DFT results

Task: estimate the PET-OMat-S (machine-learned potential) result for MnZrO3 (R-3) (-0.8% uniaxial strain along [1-100]).
Answer: strain energy 0.435 meV atom⁻¹ and uniaxial stress (+ tensile, − compressive) -1.352 GPa

In experiments on VPt3 (Pm-3m), the volume is 14.49 Å³/atom (diffraction).
Task: estimate the DFT (PBE) result for VPt3 (Pm-3m).
Answer: atomic volume 15.1 Å^3/atom

Q: What does r2SCAN meta-GGA give for ZrNb3Mo2N6 (No. 156) (under biaxial strain of +2.4% in the (0001) plane)?
A: The theoretical bandgap energy is 0.00 eV.

Q: What does HSE06@PBE give for HfSn2GeO8 (No. 35)?
A: The theoretical bandgap energy is 3.84 eV.

Task: estimate the PW91 result for zinc-blende aluminum phosphide (No. 216).
Answer: atomic volume 21.2 Å^3/atom

Q: What does DFT (PBEsol) give for a freestanding sheet of Sc2P2SeS3Te2 (remark: doubtful: the result may have an error that comes from the set-up or the analysis)?
A: The mean first-shell distance at the P site is 2.656 Å.

Q: What does rev-vdW-DF2 give for Sn2MgS3 (No. 129)?
A: The atomic volume is 25.7 Å^3/atom.

Q: What does GFN1-xTB (tight binding) give for GeSi2 (No. 164) (under biaxial strain of -1% in the (0001) plane)?
A: The lowest zone-centre optic mode frequency (negative when imaginary) is 59.68 cm-1.